Simulation summary

Experiment gives GeBi2Te4 (R-3m) a volume of 29.61 Å³/atom (diffraction). With PET-MAD-S 1.6 (machine-learned potential), we obtain for GeBi2Te4 (space group I-4m2, #119) a volume per atom of 33.7 Å^3/atom.

With SevenNet-l3i5 (machine-learned potential), we obtain for TaNbCo6 (space group P-6m2, #187) a volume per atom of 12.1 Å^3/atom.